Within DFT-PBE, hexagonal HfZrN2 [P-6m2, No. 187] is found to have a density of 10.38 g/cm³, a mean distance to the nearest neighbour of 2.278 Å, a lattice constant a of 3.171 Å and a lattice constant c of 21.88 Å.

cinnabar (mercuric sulfide) (-2% biaxial strain in the (0001) plane) was studied in GW (G0W0 from PBE), where its calculated band gap equals 1.75 eV. In experiments on unstrained HgS (α (cinnabar, hexagonal), P3121), the band gap is 2.0 eV.

BaMnAsCl [Cm] (+3.6% biaxial strain in the (001) plane) was studied in vdW-DF-C09, where its largest spin moment on one atom equals 4.216 μB, its energy relative to the unstrained cell equals 15.28 meV/atom and its mean in-plane stress, positive in tension equals 2.377 GPa.

hcp sodium was studied in DFT-PBE, where its density of states within about 0.2 eV of the Fermi level equals 0.468 states/eV per atom, its mean Fermi velocity equals 10.62 10⁵ m/s, its Drude plasma energy (mean over directions) equals 5.973 eV, its Drude plasma energy (in the basal plane) equals 5.975 eV, its Drude plasma energy (along c) equals 5.968 eV and its resistivity times mean free path, ρλ (mean over directions) equals 14.20 10⁻¹⁶ Ω m². Measurements on Na (Im-3m) find a plasma energy of 5.7 eV (Drude fit to optical data) and a plasma energy of 5.91 eV (from optical plasma edge, core polarisation neglected).

tetragonal AlBN2 [P-4m2, No. 115] (+2% biaxial strain in the (110) plane) was studied in GW (G0W0 from PBE), where its calculated smallest direct gap equals 4.425 eV.

trigonal Sc2Ge2Te5 [P3m1, No. 156] (P3m1 order with 14% unlike pairs) was studied in PET-OMAD-S (machine-learned potential) (remark: doubtful: it includes the strain energy of another functional's geometry), where its energy of formation equals -0.66 eV/atom.

Na4In2SbAs [P4/mmm] was studied in DFT-PBEsol, where its calculated band gap equals 0.00 eV.

An ultrathin sheet of vanadium disulfide (VS2) (+3% uniaxial strain in its plane, at right angles to a shortest lattice vector) was studied in DFT (LDA) (remark: without LO-TO splitting), where its top optical phonon equals 448 cm-1.

Within SevenNet-0 (machine-learned potential), tetragonal Ba2PbHfO6 [P4/mmm, No. 123] is found to have a lowest optical phonon at the zone centre (negative if imaginary) of -48.19 cm⁻¹.

orthorhombic SnSi3 [Fmm2, No. 42] was studied in PBE+D2 (remark: doubtful: the gap is so narrow that the bands may be crossed or inverted), where its calculated smallest direct gap equals 0.295 eV.

TaNb3C4 [P-6m2] was studied in DFT-r2SCAN (remark: doubtful), where its density of states within about 0.2 eV of the Fermi level equals 0.403 states/eV per atom.

Within GFN1-xTB (tight binding), cubic Ge7C [P-43m, No. 215] is found to have a volume of 21.3 Å³/atom.

Within PET-OMat-S (machine-learned potential), trigonal CdMnSe2 [P3m1, No. 156] (remark: not the ground state; without LO-TO splitting) is found to have a top optical phonon of 201 cm-1.

monoclinic WMo3S5Se3 [Cm, No. 8] (-0.75% biaxial strain in the (100) plane) was studied in PBE+D3(BJ), where its energy relative to the unstrained cell equals 1.692 meV/atom and its mean in-plane stress, positive in tension equals -2.010 GPa.

An ultrathin sheet of SnMgO2 was studied in DFT-PBEsol (remark: doubtful), where its electron affinity equals 3.00 eV.

tetragonal FeGa2Se4 [I-42m, No. 121] was studied in PET-OMat-S (machine-learned potential), where its bulk modulus equals 37 GPa.

tetragonal Nb2CrB2 [P4/mbm, No. 127] was studied in DFT-PBE, where its volume equals 11.5 Å³/atom.

Within DFT-r2SCAN, an ultrathin sheet of InBCO (remark: doubtful) is found to have an ionization energy of 7.44 eV.

KLaBiTaO6 [P4mm] was studied in MACE-MPA-0 (machine-learned potential), where its volume equals 16.3 Å³/atom.

trigonal Zr2MoN3 [P-3m1, No. 164] (+2% biaxial strain in the (0001) plane, other dimensions held) was studied in DFT-PBEsol, where its mean distance to the nearest neighbour equals 2.248 Å, its shortest distance from Mo to its first shell of neighbours equals 2.221 Å and its longest distance from Mo to its first shell of neighbours equals 2.221 Å.

Within MACE-MPA-0 (machine-learned potential), cubic TiTaCu2 [Fm-3m, No. 225] is found to have a lowest optical phonon at the zone centre (negative if imaginary) of 88.55 cm⁻¹.

orthorhombic MgCdNiO3 [Cmcm, No. 63] was studied in WC, where its calculated band gap equals 0.00 eV.

zinc-blende mercuric selenide [F-43m, No. 216] (+4.5% biaxial strain in the (001) plane) was studied in DFT-r2SCAN (remark: without LO-TO splitting), where its top optical phonon equals 115 cm-1. Experiment gives unstrained HgSe (F-43m) a highest zone-centre phonon of 132 cm⁻¹ (far-infrared reflectivity).

hexagonal CaPt5 [P6/mmm, No. 191] (+2% biaxial strain in the (11-20) plane, other dimensions held) was studied in DFT (LDA), where its calculated band gap equals 0.00 eV.

Within DFT-r2SCAN, monoclinic La2LuAlO6 [C2/m, No. 12] is found to have a lattice constant a of 9.718 Å, a lattice constant b of 5.616 Å, a lattice constant c of 5.674 Å, a density of 7.492 g/cm³, a mean distance to the nearest neighbour of 2.039 Å and a β of the conventional cell of 124.5 °.

Within revPBE, alpha-quartz silicon dioxide (-1% biaxial strain in the (0001) plane) (remark: without LO-TO splitting) is found to have a top optical phonon of 1100 cm-1. In the lab, unstrained SiO2 (P3221) shows a highest zone-centre phonon of 1157 cm⁻¹ (1.5 K, infrared reflectivity fit).

rhombohedral CdZnTeSe [R3m, No. 160] was studied in PET-OMAD-S+D3(BJ) (machine-learned potential), where its volume equals 27.1 Å³/atom.

Within PET-MAD-S 1.6 (machine-learned potential), cubic MgSc [Pm-3m, No. 221] (on the lattice of MgAg) is found to have a shear modulus (Hill average) of 42.26 GPa, a Young's modulus (Hill average) of 111.8 GPa, an elastic constant C11 of 124.8 GPa, an elastic constant C12 of 95.73 GPa, an elastic constant C44 of 83.24 GPa and a Poisson's ratio (Hill average) of 0.323.

rhombohedral NbMoS4 [R3m, No. 160] was studied in GFN1-xTB (tight binding), where its lowest optical phonon at the zone centre (negative if imaginary) equals 19.68 cm⁻¹.

hexagonal hafnium orthosilicate (HfSiO4) [P-6m2, No. 187] was studied in DFT-r2SCAN, where its energy of formation equals -3.22 eV/atom. Experimentally, HfSiO4 (hafnon (zircon structure), I41/amd) has a formation enthalpy of -2050.6 kJ/mol (298 K, drop solution calorimetry).

Within DFT-PBEsol, trigonal In3Ga2AlN6 [P3m1, No. 156] is found to have a calculated band gap of 0.16 eV.

tetragonal HZO (HfZrO4) [P-4m2, No. 115] was studied in DFT-r2SCAN (remark: doubtful: two programs disagree under PBEsol), where its static permittivity equals 74.8. As measured, Hf0.5Zr0.5O2 (ferroelectric orthorhombic, Pca21) has a static permittivity of 40 (film, 10 nm, C-V measurement).